[TASK] RbHg2InTe4 (I222), neutral Hg-on-In antisite, 32-atom cell (remark: doubtful): net spin moment of the cell = 1 μB
[HISS] VSe2 (P63/mmc): largest spin moment on one atom = 1.763 μB
[r2SCAN] Ti6In2N (P-3m1): density of states within about 0.4 eV of the Fermi level = 1.031 states/eV per atom
[HSE06] ordered Hf0.5Zr0.5V2 (F-43m), Ti at the Hf position (Ti_Hf), sublattice concentration 1/4: substitution energy = -0.04 eV
[LDA] CuSeO4 (C2/c): largest spin moment on one atom = 0.582 μB; vs experiment: CuSeO4 (Pnma): ordered moment = 0.9 μB (for Cu, 7.2 K)
[PET-OMat-S (machine-learned potential)] WAl3 (Pmm2), neutral W-on-Al antisite (site 1 of 3), 32-atom cell, Al-rich: defect formation energy = 1.39 eV
[HSE06] (001) Cd3O2Cl2 surface (P21/c), thickness t = 6.0 Å: theoretical band gap = 3.07 eV
[LDA] Fe2TiZrH2 (C2/m) (remark: doubtful: it includes the strain energy of another functional's geometry): energy of formation = -0.38 eV/atom
[HSE06] 4H-SnS2 (P63mc), Hf substituting for Sn, 12.5% Hf: theoretical widest gap near the Fermi level = 1.628 eV, theoretical gap between filled and empty levels = 1.628 eV; vs experiment: undoped SnS2 (4-layer polytype, P63mc): band gap = 2.22 eV (optical absorption)
[HSE06] MnP-type IrSi (Pnma) (remark: doubtful: it includes the strain energy of another functional's geometry): energy of formation = -0.84 eV/atom; vs experiment: formation enthalpy = -128.8 kJ/mol (powder, high-temperature direct synthesis calorimetry)
[PBEsol] MnNiSn (P63/mmc), (11-20) surface, 8.6 Å film: work function = 4.66 eV
[TPSS] Al4ScLa (Pmma), Cd at the Al position (CdAl) (site 1 of 3), sublattice concentration 1/16: density of states within about 0.4 eV of the Fermi level = 0.601 states/eV per atom
[AM05] Sc2PdAg (Fm-3m), (110) surface, 9.4 Å film: work function = 2.94 eV
[PBEsol+SOC] B2 ZrCo (Pm-3m), (110) surface, 6.7 Å film (remark: not the ground state; doubtful: it includes the strain energy of another functional's geometry): surface energy = 1.81 J/m2
[BEEF-vdW] Zr4Co3RuSi4 (P-1) (remark: doubtful: it includes the strain energy of another functional's geometry): energy of mixing from ZrCoSi and ZrRuSi in the Cmcm structure = 0.014 meV/atom
[LDA] Ag6YMg (C2/m), neutral Ag monovacancy (VAg) (next to 8 Ag, 3 Mg and 1 Y), 32-atom supercell, elemental reference states (remark: doubtful: it includes the strain energy of another functional's geometry): defect formation energy = 1.24 eV
[vdW-DF3-opt1] Pt2TaS5Te (Cm): density of states within about 0.4 eV of the Fermi level = 0.285 states/eV per atom
[PET-OMat-S (machine-learned potential)] Zn5Cd2S6Se (R3m), neutral Zn monovacancy (VZn) (site 2 of 5), 42-atom supercell, elemental reference states: defect formation energy = 3.68 eV
[HSEsol] GaKS2 (Pna21): theoretical band gap = 3.75 eV
[r2SCAN] Co2Y3 (P-3m1): theoretical band gap = 0.00 eV
[HSE06] Al2SrAs2 (P63/mmc), neutral Al monovacancy (VAl), 40-atom supercell (remark: doubtful): net spin moment of the cell = 0.500 μB, largest spin moment on one atom = 0.020 μB
[r²SCAN50] K3GeSe3 (C2/m), Ga at the Ge position (GaGe), sublattice concentration 1/4: largest spin moment on one atom = 0.160 μB
[BEEF-vdW] ScClI2 (C2/m), atomically thin sheet, 2-layer slab: electron affinity = 4.37 eV
[HISS] Sc3Ni2Ga (P4/mmm), (110) surface, 11.2 Å film: work function = 3.59 eV